{"formula": "Au₃CuSn₄", "sg": "C2/m", "xc": "PBEsol", "lattice constant a [angstrom]": 13.05, "unit cell dimension b [angstrom]": 4.311, "lattice constant c [angstrom]": 7.397, "mass per unit volume [g/cm3]": 10.93, "average distance from each atom to its closest neighbor [angstrom]": 2.711, "conventional unit cell angle β [deg]": 124.4}
{"formula": "cubic perovskite BaSnO₃", "case": "neutral vacancy on the Sn sublattice (V_Sn), supercell of 40 atoms", "xc": "PBE", "remark": "doubtful: the moment doesn't fit the electron count, so bands are partly filled on this k-mesh", "net spin magnetisation per cell [μB]": 3.333, "maximum spin magnetic moment on a single atom [μB]": 0.298}
{"formula": "Pb₂LaNbS₂O₄", "sg": "Pmm2", "xc": "PBE", "remark": "doubtful: it includes the strain energy of another functional's geometry", "enthalpy of mixing ΔH_mix from the Pmm2 end members Pb₂LaNbO₆ and Pb₂LaNbS₆ [meV/atom]": 148.4}
{"formula": "(11-20)-oriented SrCeO₃ surface", "sg": "P3m1", "case": "5.8 Å slab", "xc": "HSE06", "VBM depth below vacuum [eV]": 5.1}
{"formula": "CdMgSSe", "sg": "R3m", "case": "(11-20) surface, 8.4 Å film", "xc": "SevenNet-l3i5+D3(BJ) (machine-learned potential)", "surface energy γ [J/m^2]": 0.6}
{"formula": "stishovite (SiO2)", "sg": "P42/mnm", "case": "(001) surface, 4.0 Å film", "experiment": "SiO2 (amorphous): mean surface energy 0.27 J/m² (surface enthalpy)", "xc": "r2SCAN+D3(BJ)-ATM", "surface energy γ [J/m^2]": 3.4}
{"formula": "MnCo₂Pd", "sg": "P4mm", "xc": "MACE-MPA-0 (machine-learned potential)", "E_form [eV atom⁻¹]": 0.0}
{"formula": "(100)-oriented ordered Hf₀.₅Zr₀.₅Se₂ surface", "sg": "I-4m2", "case": "7.9 Å slab", "xc": "HSE06", "remark": "doubtful: the cell's symmetry or starting geometry may have kept it from a lower structure", "VBM depth below vacuum [eV]": 5.9}
{"formula": "Si₆Ge₂CSn₃", "sg": "Cm", "xc": "LAK", "remark": "doubtful: it includes the strain energy of another functional's geometry", "E_form [eV atom⁻¹]": 0.4}
{"formula": "CaCo₂As₂", "sg": "I4/mmm", "case": "neutral As on the Co site (As_Co), supercell of 25 atoms", "xc": "LDA", "mean density of states in a window of roughly ±0.4 eV centred on EF [states/eV per atom]": 0.713, "spin polarization near EF [%]": -3.40, "net spin magnetisation per cell [μB]": 3.639, "maximum spin magnetic moment on a single atom [μB]": 0.531}
{"formula": "(11-20)-oriented ordered Si₀.₅Ge₀.₂₅Sn₀.₂₅ surface", "sg": "P3m1", "case": "H-capped slab of thickness 4.1 Å", "xc": "PBEsol", "VBM depth below vacuum [eV]": 5.5}
{"formula": "TiVO₃", "sg": "R3c", "case": "neutral Ti on the vanadium site (Ti_V), supercell of 40 atoms", "xc": "AM05", "remark": "not the ground state", "net spin magnetisation per cell [μB]": 14.92, "maximum spin magnetic moment on a single atom [μB]": 1.909}
{"formula": "SnPbSe₂", "case": "two-dimensional structure", "xc": "PBEsol+SOC", "remark": "doubtful: it includes the strain energy of another functional's geometry", "E_mix (reference: SnSe and PbSe sheets of the same type) [meV/atom]": 1.916}
{"formula": "(11-20)-oriented LaNi₂Si surface", "sg": "R-3m", "case": "8.0 Å slab", "xc": "r²SCAN", "work function φ [eV]": 3.6}
{"formula": "ordered Sc₀.₆Al₀.₄N", "sg": "R-3m", "case": "Zn substitutional on Al (Zn_Al), substitution level 1/8", "xc": "SevenNet-0 (machine-learned potential)", "ΔE_sub [eV]": 3.3}
{"formula": "Si2N2O", "case": "(110) film, about 9 Å thick, with As for the outermost N", "xc": "HSE06@PBE", "CBM depth below vacuum [eV]": 4.4}
{"formula": "(001)-oriented TaW₂ surface", "sg": "Fmmm", "case": "13.6 Å slab", "xc": "PBE", "work function φ [eV]": 4.8}
{"formula": "(001)-oriented ordered RuGe₀.₅Si₀.₅ surface", "sg": "P2₁", "case": "4.8 Å slab", "xc": "optB86b-vdW", "work function φ [eV]": 4.9}
{"formula": "(100)-oriented ordered Ge₀.₅Si₀.₅O₂ surface", "sg": "Cmmm", "case": "15.3 Å slab", "xc": "PW91", "remark": "doubtful: it includes the strain energy of another functional's geometry", "surface energy γ [J/m^2]": 1.0}
{"formula": "B₃N₂P", "sg": "P3m1", "case": "O substitutional on N (O_N) (site 1 of 2), dopant: O, 5.56%", "xc": "GFN1-xTB (tight binding)", "mean density of states in a window of roughly ±0.4 eV centred on EF [states/eV per atom]": 0.065}
{"formula": "(001)-oriented ZrNi₄As₂ surface", "sg": "P4₂/mnm", "case": "9.3 Å slab", "xc": "PBEsol", "surface energy γ [J/m^2]": 1.9}
{"formula": "chalcopyrite AgGaSe2", "sg": "I-42d", "case": "Sb substituting for Se, 25% Sb", "experiment": "undoped AgGaSe2 (chalcopyrite, I-42d): band gap 1.83 eV (300 K)", "xc": "HSE06", "computed widest gap in the density of states around EF [eV]": 0.313, "maximum spin magnetic moment on a single atom [μB]": 0.274}
{"formula": "ordered Hf₀.₅Ti₀.₅O₂", "sg": "Pmn2₁", "xc": "PBE", "hole effective mass mh* harmonically averaged over directions [m_e]": 2.123}
{"formula": "ordered CdS₀.₅Te₀.₃₇₅Se₀.₁₂₅", "sg": "P3m1", "xc": "PBE", "volume [A^3/atom]": 30}
{"formula": "HfWN₂", "sg": "P-6m2", "case": "neutral vacancy on the N sublattice (V_N), supercell of 36 atoms", "xc": "PBE", "average outward displacement of the defect's nearest neighbors [angstrom]": 0.000, "largest atomic shift in the host crystal [angstrom]": 0.046}
{"formula": "NdO", "sg": "Fm-3m", "xc": "PBEsol", "net magnetization [μB/atom]": 1.8}
{"formula": "2H-ZnS", "case": "at a (0001) biaxial strain of -0.5%", "experiment": "unstrained ZnS (2H, P63mc): band gap 3.91 eV (2 K, gap at Gamma)", "xc": "HSE06", "computed widest gap in the density of states around EF [eV]": 3.162, "computed HOMO-LUMO energy gap ΔEHL [eV]": 3.162}
{"formula": "cubic GaN", "experiment": "GaN (P63mc): longitudinal speed of sound 7.8 km/s (from the single-crystal elastic constants), transverse speed of sound 4.444 km/s (single crystal, average of measured single-crystal elastic constants); GaN (wurtzite, P63mc): Debye temperature 600 K", "xc": "r²SCAN", "vL (polycrystal) [km s⁻¹]": 7.511, "speed of sound (shear waves, polycrystal) [km s⁻¹]": 4.271, "θD from the mean sound velocity [K]": 627.2}
{"formula": "(001)-oriented rock-salt TiC surface", "sg": "Fm-3m", "case": "10.8 Å slab", "xc": "PBE", "average distance from each atom to its closest neighbor [angstrom]": 2.127, "film thickness (nucleus to nucleus) [angstrom]": 8.744, "separation of the closest pair of atoms [angstrom]": 2.082}
{"formula": "(010)-oriented MoPt2-type VPt₂ surface", "case": "3.8 Å slab", "xc": "PBEsol", "work function φ [eV]": 5.6}
{"formula": "ordered InGa₀.₅Al₀.₅O₃", "sg": "R3", "case": "neutral Ga on the Al site (Ga_Al), supercell of 40 atoms", "xc": "HSE06@PBE", "computed widest gap in the density of states around EF [eV]": 3.431, "computed HOMO-LUMO energy gap ΔEHL [eV]": 3.431}
{"formula": "WMoS4", "sg": "Pmmn", "experiment": "WMoS4 (alloy, P63/mmc): band gap 1.4 eV (photoluminescence at ambient conditions)", "xc": "HSEsol", "computed E_gap [eV]": 1.3}